tetragonal ordered InAs$_{0.2}$Sb$_{0.8}$ (I$\bar{4}$, #82) by PBEsol+D3(BJ) → calculated band-gap energy 0.00 eV
cubic HfZnF$_{6}$ (Fm$\bar{3}$m, #225) by DD-r2SCANH → calculated band-gap energy 12.35 eV
tetragonal Cu$_{2}$Au$_{5}$Hg (I4/mmm, #139) by r2SCAN+SOC → calculated band-gap energy 0.00 eV
tetragonal ruthenium monoboride (I4$_{1}$md, #109) by r²SCAN → calculated band-gap energy 0.00 eV
zircon-type scandium vanadate (I4$_{1}$/amd, #141) by rSCAN → calculated band-gap energy 2.97 eV; vs expt.: optical gap = 3.49 eV (77 K, lowest band of the luminescence excitation spectrum)
trigonal zinc sulfide (P3m1, #156) by DD-r2SCANH (remark: doubtful: the k-mesh, or the interpolation on it, may be too coarse) → calculated band-gap energy 3.84 eV; vs expt.: ZnS (zincblende, F-43m): band gap = 3.54 eV (300 K, direct)
tetragonal silver gallium selenide (P$\bar{4}$m2, #115), ε_[110] = +2.4%, uniaxial by GW (G₀W₀@r2SCAN) → calculated band-gap energy 0.78 eV; vs expt.: unstrained AgGaSe2 (I-42d): band gap = 1.83 eV
cubic Ga$_{4}$InCuO$_{8}$ (F$\bar{4}$3m, #216) by HSE (remark: doubtful) → calculated band-gap energy 0.45 eV
trigonal ordered In$_{0.25}$Al$_{0.75}$Sb$_{0.5}$P$_{0.5}$ (P3m1, #156), ε_[1$\bar{1}$00] = +1.5%, uniaxial by DD-RSH-CAM → calculated band-gap energy 0.68 eV
trigonal ordered In$_{0.25}$Al$_{0.75}$N (P3m1, #156), 8 GPa by GGA-PBEsol → calculated band-gap energy 1.46 eV
cubic CdNaCs$_{2}$F$_{6}$ (Fm$\bar{3}$m, #225), 4 GPa by HSE (remark: doubtful: a missing or small moment may come from starting with too little spin, or none) → calculated band-gap energy 0.00 eV
TaZnRhAl (F-43m) by HSE → calculated band-gap energy 0.00 eV
Cs6Au2IBr3 (C2) by HSE → calculated band-gap energy 3.76 eV
NaAl2S3I (Cm) by DFT-LDA → calculated band-gap energy 2.18 eV
Sn2GeSi (P-4m2), -0.5% biaxial strain in the (001) plane by WC → calculated band-gap energy 0.00 eV
monoclinic Cu$_{3}$TlO$_{2}$ (P2, #3), 10 GPa by HSE → calculated band-gap energy 0.00 eV